Simulation summary

r²SCAN+rVV10 run on Al₂GeHf (101) surface (space group I4̄m2, #119) finished: surface energy σ = 1.47 J m-2
r²SCAN run on GaTa₃ (space group P4₂/n, #86) finished: heat of formation = -0.19 eV atom⁻¹
r²SCAN+rVV10 run on V2O3(OH)2 (space group C2/m) finished: maximum local magnetic moment = 0.78 Bohr magnetons, magnetization = 0.28 T, lowest energy among non-FM spin configurations, referenced to FM = 2 meV per magnetic atom
DD-r²SCANH with spin-orbit coupling run on Zn2Sn2SbP3 (space group C2) finished: computed VBM–CBM gap = 1.00 eV
r²SCAN run on Ca₂In (100) surface (space group Pnma, #62) finished: ΔE_ads of undissociated H₂O at the r²SCAN level = -0.96 eV
the study of doping limits (r²SCAN, against HSE06's band edges) run on Ga₂MgN₄Sn (space group I4̄2m, #121) finished: n-type dopability limit below the conduction-band minimum (CBM) = 0.24 eV, p-type Fermi level limit above E_v = 1.48 eV, larger of the n-type and p-type doping limits = 1.48 eV
r²SCAN+rVV10 run on As₁₅AuHg₈ (space group Cm, #8) finished: heat of formation = 0.07 eV atom⁻¹
HSE run on AgGaTe₃Zn (space group C222₁, #20) finished: computed minimum direct energy gap = 1.46 eV, computed band-gap energy (incl. SOC) = 1.19 eV
HSE run on AsHf₃N (space group Cmcm, #63) finished: computed VBM–CBM gap = 0.00 eV
r²SCAN+rVV10 run on Tl2HgSnSe4 (space group I-42m) finished: volume per atom = 27.9 Å³ per atom
r²SCAN run on tin(IV) oxide (space group Pbcn, #60) (remark: no self-trapped carrier was found) finished: energy gain on self-trapping of an excess electron = 0.00 eV, self-trapping energy of a metal- or metalloid-centered electron polaron = 0.00 eV
the study of doping limits (r²SCAN, against HSE06's band edges) run on Cu₂MgS₂Se₂Si (space group Pmn2₁, #31) finished: p-type Fermi level limit above E_v = -0.01 eV, n-type dopability limit below the conduction-band minimum (CBM) = 1.423 eV
r²SCAN run on strontium silicofluoride (space group R3̄m, #166) finished: area-averaged γ of the equilibrium crystal shape (ECS) = 0.39 J m-2, fraction of the Wulff shape covered by the predominant {hkl} family = 75 %, equilibrium morphology flatness = 1, elongation of the Wulff shape = 1.94, sphericity Ψ of the equilibrium particle shape = 0.85, energy of formation for a particle 5 nanometres in size = -3.769 eV atom⁻¹
r²SCAN run on B₂CaMgO₆Sr (010) surface (space group Cm, #8) finished: surface energy σ = 1.66 J m-2
the study of a defect (r²SCAN+rVV10, against HSE06's band edges) run on Sb₃TbTe₆ (space group P2₁/m, #11), interstitial hydrogen (Hᵢ) finished: ΔE_f of the defect at midgap under optimal growth conditions for its formation = 1.71 eV, formation energy of H_i⁺ at the VBM = 1.42 eV
r²SCAN run on Gd₂O₆W (space group P2₁2₁2₁, #19) (remark: without LO-TO splitting) finished: highest optical phonon frequency at Γ = 834 cm⁻¹
r²SCAN run on Ca₇O₃₈SnTa₁₂ (32̄1̄2) surface (space group R3, #146) finished: surface energy σ = 0.89 J m-2
r²SCAN+rVV10 run on Ag₂PbS₂Te (130) surface (space group Imm2, #44) finished: work function = 4.74 eV
r²SCAN run on calcium ferrite-type CaAl2O4 (space group Pnma) finished: depth of the hole polaron level = 2.09 eV, stabilisation energy of the self-trapped hole relative to the delocalised hole = 0.731 eV
r²SCAN run on mazorite (tribasic barium phosphate), (0001) slab finished: surface energy σ = 0.43 J m-2
r²SCAN+rVV10 run on Pd₆Se (space group Pnma, #62) finished: volume per atom = 15.7 Å³ per atom
r²SCAN run on Co₂Er₂Fe (space group Cmce, #64) finished: rigidity modulus = 28 GPa, Young's modulus = 77 GPa
derived from a search for surface states (r²SCAN) run on CuAu-ordered InAlAs2 (space group P-4m2) (remark: may differ on a face or cut of like energy) finished: semilocal E_g(surface)/E_g(bulk) = 90 %
r²SCAN+rVV10 run on AgCu₃In₄Se₈ (space group P1, #1) finished: computed VBM–CBM gap = 0.07 eV
HSE run on CdAl4Sb4S (space group R3m) finished: computed VBM–CBM gap = 1.34 eV
r²SCAN run on magnesium dithiocyanate (100) surface (space group C2/c, #15) finished: CBM depth below vacuum (semi-local functional) = 3.13 eV, ionization potential (semilocal DFT) = 6.65 eV
r²SCAN run on GdMo₅O₈ (010) surface (space group P2₁/c, #14) finished: work function = 5.05 eV
r²SCAN+rVV10 run on ordered Mg₀.₆Hg₀.₄Se (space group C2, #5), neutral selenium-site vacancy (V(Se)) finished: net moment change per monovacancy (ΔM_vac) = 0.00 Bohr magnetons
GGA-PBEsol run on La₄O₁₂Ti₃ (space group R3̄, #148) finished: volume per atom = 12.1 Å³ per atom [observed: volume 12.33 Å³/atom (diffraction)]
the RPA on the rivals' mixture (on r²SCAN's orbitals) run on Ge₂O₆Zr (space group P3̄1m, #162) finished: ΔE_RPA relative to the competing phase mixture = 50 meV atom⁻¹
r²SCANh run on As₃₂CGa₁₆Mg₈Si₇ (space group I4̄2m, #121) finished: computed band-gap energy (incl. SOC) = 1.51 eV, crystal density = 4.49 g cm⁻³, E_compound − E_competing phases = 70 meV atom⁻¹
r²SCAN run on Rh₂Sn₂Ti (space group Pmmn, #59) finished: crystal density = 8.87 g cm⁻³, E_compound − E_competing phases = 21 meV atom⁻¹, cohesive energy E_c = 5.05 eV atom⁻¹, N(E_F) = 0.39 per eV per atom